1. RuSn₂ (I4/mcm): DFT-r2SCAN average volume per atom 19.6 Å³ per atom; vs experiment: volume 19.37 Å³/atom (diffraction)
2. TiIr3O8 (Cmmm): DFT-PBEsol average volume per atom 10.6 Å³ per atom
3. MoP (P-6m2), +1.2% biaxial strain in the (0001) plane: DFT-PBE average volume per atom 14.9 Å³ per atom; vs experiment: unstrained MoP (P-6m2): volume 14.35 Å³/atom (diffraction)
4. In₅NP₃As (Cc), Cc-type order, 47% pairs of dissimilar atoms: GFN1-xTB (tight binding) average volume per atom 24.6 Å³ per atom
5. Mg₁₀GeBi (C2): AM05 average volume per atom 22.4 Å³ per atom
6. CdI2-type PtO₂, +3.6% (0001) biaxial strain: rVV10 average volume per atom 12.2 Å³ per atom
7. Eu2AuIn3 (Cmcm): PBE+U average volume per atom 28.3 Å³ per atom
8. WMoO6 (P4mm): DFT-PBE average volume per atom 14.4 Å³ per atom
9. ScZnAlO4 (R3m), +2% biaxial strain in the (0001) plane: DFT-PBEsol average volume per atom 11.0 Å³ per atom
10. ordered Sn₀.₅Si₀.₅O₂ (Cmmm): rigid-ion Morse (force field) average volume per atom 10.1 Å³ per atom
11. CoPd (R3̄m), ε_[0001] = -1%, uniaxial: DFT-PBEsol average volume per atom 12.7 Å³ per atom
12. SrSi₂ (P3̄m1): RPBE average volume per atom 24.5 Å³ per atom; vs experiment: SrSi2 (P4132): volume 23.26 Å³/atom (diffraction)